DFT results

Experimentally, CaClF (P4/nmm) has a volume of 17.23 Å³/atom (diffraction).
Task: estimate the r2SCAN0 result for rorisite (calcium fluorochloride) (space group P4/nmm).
Answer: cell volume per atom 17.0 Å3/atom

Q: What does HSE06 give for Lu4SrO7 (space group Cm)?
A: The calculated direct gap Eg^dir is 4.83 eV.